Calculated properties

Crystal  Space group  Case  experiment  Functional  Remark  Result
trigonal PbSi3Ge4  P3m1, no. 156  -4.5% biaxial strain in the (0001) plane, other dimensions held  -  revPBE  -  computed band gap 0.0 eV
C54 TiSi2  Fddd  -  volume = 14.14 Å³/atom (diffraction)  revPBE  -  volume 14 Å³ per atom
orthorhombic SrTiO3  Amm2, no. 38  -  SrTiO3 (perovskite): band gap = 3.2 eV (n-type anode, band-gap light photon energy)  PBEsol+U  doubtful  computed band gap 2.2 eV
Bi5SbS9  -  ultrathin sheet, +3% biaxial strain in its plane  -  LAK  -  computed smallest direct gap 1.349 eV
rhombohedral Ga5AlN6  R3, no. 146  -  -  PET-OMat-S (machine-learned potential)  -  elastic constant C44 100.4 GPa; Poisson's ratio (Hill average) 0.226; Vickers hardness (empirical estimate) 17.36 GPa; longitudinal speed of sound in a polycrystal 7.687 km/s; transverse speed of sound in a polycrystal 4.571 km/s; elastic Debye temperature 666.4 K
InAlB2Sb4  Cm  -  -  PBE+SOC  -  computed band gap 0.0 eV
W  -  -4.5% biaxial strain in the (001) plane  unstrained W (Im-3m): volume = 15.85 Å³/atom (298 K, diffraction)  GFN1-xTB (tight binding)  -  volume 16 Å³ per atom
trigonal Al5GaN6  P31m, no. 157  -3% uniaxial strain along [0001]  -  PET-OMat-S (machine-learned potential)  -  energy relative to the unstrained cell 10.09 meV/atom; uniaxial stress, positive in tension -9.476 GPa